DFT results

CsSmCdSe3 (Cmcm) | r2SCAN0 | volume per atom 32.8 A^3/atom; vs observed: volume = 31.66 Å³/atom (153 K, diffraction)
BiTeCl (P63mc) | B3LYP | computed smallest direct band-gap energy Eg,dir 2.61 eV; vs observed: band gap = 0.7 eV (polar hexagonal layered, optical spectroscopy)